Q: What does PBEsol give for BAlN$_2$ [No. 160]?
A: The B$_0$ is 253 GPa.

Task: estimate the GLLB-SC result for KNa2CuO2 [I4mm].
Answer: average electron effective mass 0.81 m_0

Task: estimate the PBE+SOC result for LaAg [No. 221].
Answer: density of states within about 0.2 eV of the Fermi energy 1.067 states/eV per atom and avg. Fermi velocity v$_F$ 4.618 10⁵ m/s

Q: What does PBEsol give for MgCdS2 [P3m1] (+3% uniaxial strain along [0001])?
A: The cell length a is 4.038 Å, the lattice constant c is 6.775 Å, the density ρ is 3.486 g/cm^3, the ⟨d$_{NN}$⟩ is 2.481 Å, the shortest Mg nearest-neighbour distance is 2.464 Å and the maximum first-shell bond length around magnesium is 2.474 Å.

Q: What does HSE06 give for zinc-blende BP [F-43m]?
A: The calculated VBM–CBM gap is 2.08 eV.
In the lab, BP (F-43m) shows a band gap of 2.1 eV (indirect).

Q: What does r²SCAN give for WNbMo2 [Fm-3m] (on the lattice of TaNbMo2)?
A: The electronic MFP λ$_e$ (T = 300 K) is 15.52 nm.

Task: estimate the r²SCAN result for PtCoO$_2$ delafossite (+4.5% (0001) biaxial strain, out-of-plane dimension fixed) (remark: doubtful).
Answer: Drude ħω_p (c-axis component) 0.131 eV and out-of-plane (c-axis) ρλ product 28500 10⁻¹⁶ Ω m²

Task: estimate the PBEsol result for hexagonal diamond Si [P63/mmc] (+0.75% shear strain between [1-100] and [11-20]).
Answer: calculated direct band gap 0.935 eV
When Si (Fd-3m) is measured, the smallest direct gap is 3.29 eV (at 300 K, by electroreflectance, on a single crystal).

Q: What does PBEsol give for cubic rubidium selenide?
A: The calculated direct band gap is 2.184 eV.

Task: estimate the PET-MAD-S 1.6 (machine-learned potential) result for fluorite cadmium(II) fluoride [No. 225].
Answer: cell volume per atom 13.0 Å^3/atom
Experimentally, it has a volume of 13.03 Å³/atom (diffraction).

Q: What does PET-OMat-S+D3(BJ) (machine-learned potential) give for cubic VFeSb?
A: The lattice thermal conductivity (κ$_{xx}$ + κ$_{yy}$ + κ$_{zz}$)/3 at 300 K is 24.67 W/m-K and the mean κ$_{lat}$ of the monoisotopic crystal at T = 300 K is 24.91 W/m-K.
As measured, it has a thermal conductivity of 13 W/(m K) (half-Heusler, 298 K).

Q: What does PBEsol give for ordered Ge$_{0.25}$Si$_{0.75}$ [No. 156]?
A: The B$_0$ is 88 GPa.